Computed values

* W2Mo (C2/m), (110) surface, 9.0 Å film: DFT (PBEsol) electronic DOS in a window of about ±0.2 eV centered on the Fermi energy 0.820 states/eV per atom
* V2B3 (Cmcm): r2SCAN meta-GGA electronic DOS in a window of about ±0.2 eV centered on the Fermi energy 0.383 states/eV per atom
* monoclinic MoPtS3Se (Pm, No. 6): r2SCAN+rVV10 electronic DOS in a window of about ±0.2 eV centered on the Fermi energy 0.222 states/eV per atom, maximum atom-resolved spin moment 0.182 Bohr magnetons
* MnP-type CrP (Pnma, No. 62): DFT (PBEsol) electronic DOS in a window of about ±0.2 eV centered on the Fermi energy 0.886 states/eV per atom
* MgAg2, (001) film, ~10 Å slab cut parallel to {0001} of the hexagonal parent structure, with Al occupying the outermost Ag sites: DFT (PBE) electronic DOS in a window of about ±0.2 eV centered on the Fermi energy 0.289 states/eV per atom
* CoAl, (110) film, about 8 Å thick, with B for the outermost Al: DFT (PBE) electronic DOS in a window of about ±0.2 eV centered on the Fermi energy 0.679 states/eV per atom, spin polarization P close to the Fermi level -10.39 %, maximum atom-resolved spin moment 1.111 Bohr magnetons
* MoPt2-type VNi2: DFT (PBEsol) electronic DOS in a window of about ±0.2 eV centered on the Fermi energy 0.904 states/eV per atom, average v_F 3.321 10⁵ m/s
* (100) orthorhombic RuNi2Al3 surface (Cmmm, No. 65), 6.1 Å thick film: r2SCAN meta-GGA electronic DOS in a window of about ±0.2 eV centered on the Fermi energy 0.589 states/eV per atom
* NiTi, (010) film, thickness ≈ 10 Å: DFT-LDA electronic DOS in a window of about ±0.2 eV centered on the Fermi energy 1.012 states/eV per atom
* hexagonal TaWN2 (P-6m2, No. 187): DFT (PBE) electronic DOS in a window of about ±0.2 eV centered on the Fermi energy 0.400 states/eV per atom, average v_F 5.780 10⁵ m/s
* (101) tetragonal LaRu2P2 surface (I4/mmm, No. 139), 7.6 Å thick film: DFT (PBE) electronic DOS in a window of about ±0.2 eV centered on the Fermi energy 0.813 states/eV per atom
* C54 TiSi2 (Fddd), (110) surface, 8.2 Å film: r2SCAN+D3(BJ) electronic DOS in a window of about ±0.2 eV centered on the Fermi energy 0.512 states/eV per atom
* (100) monoclinic RuNiGe2 surface (P21, No. 4), 14.3 Å thick film: r2SCAN meta-GGA electronic DOS in a window of about ±0.2 eV centered on the Fermi energy 0.424 states/eV per atom
* TaNbC (P3m1): DFT (PBE) electronic DOS in a window of about ±0.2 eV centered on the Fermi energy 0.290 states/eV per atom, average v_F 3.515 10⁵ m/s, Voigt–Reuss–Hill shear modulus 124.7 GPa, Young's modulus (Voigt–Reuss–Hill average) 318.8 GPa, stiffness matrix element C11 440.0 GPa, stiffness matrix element C12 150.2 GPa
* tetragonal Pt3Te2 (I4/mmm, No. 139), sheet, 2-layer slab: PBE+D3(BJ) (remark: doubtful) electronic DOS in a window of about ±0.2 eV centered on the Fermi energy 0.419 states/eV per atom
* (100) orthorhombic Fe2Co surface (Fmmm, No. 69), 5.6 Å thick film: DFT (PBEsol) electronic DOS in a window of about ±0.2 eV centered on the Fermi energy 1.133 states/eV per atom, spin polarization P close to the Fermi level -53.94 %, maximum atom-resolved spin moment 2.853 Bohr magnetons
* CrSbS3 (P3m1): DFT-LDA electronic DOS in a window of about ±0.2 eV centered on the Fermi energy 0.465 states/eV per atom, spin polarization P close to the Fermi level 77.77 %, maximum atom-resolved spin moment 2.639 Bohr magnetons; vs measured: CrSbS3 (Pnma): ordered moment = 2.37 μB (for Cr, neutron powder diffraction)
* tetragonal Au (I4/mmm, No. 139): DFT (PBE) electronic DOS in a window of about ±0.2 eV centered on the Fermi energy 0.276 states/eV per atom, average v_F 14.02 10⁵ m/s
* (100) tetragonal WGeSi surface (I4mm, No. 107), 4.9 Å thick film: r2SCAN+SOC electronic DOS in a window of about ±0.2 eV centered on the Fermi energy 0.416 states/eV per atom
* ZrTiSe3Te (Pm), sheet, 3 layers: r2SCAN+D3(BJ) (remark: doubtful: differences from other cells or methods may come from unequal k-meshes, smearings or other settings) electronic DOS in a window of about ±0.2 eV centered on the Fermi energy 0.162 states/eV per atom
* monoclinic TaSnSe4 (P2/m, No. 10), sheet, 1 monolayer: vdW-DF-C09 electronic DOS in a window of about ±0.2 eV centered on the Fermi energy 0.449 states/eV per atom
* trigonal HfSeTe (P3m1, No. 156), sheet, 3-layer slab: vdW-DF2 electronic DOS in a window of about ±0.2 eV centered on the Fermi energy 0.182 states/eV per atom
* hexagonal ordered Zr0.5Ti0.5N (P-6m2, No. 187): DFT (PBEsol) electronic DOS in a window of about ±0.2 eV centered on the Fermi energy 0.272 states/eV per atom
* ZrTa3C4 (P21/m), (010) surface, 4.8 Å film: DFT (PBE) electronic DOS in a window of about ±0.2 eV centered on the Fermi energy 0.665 states/eV per atom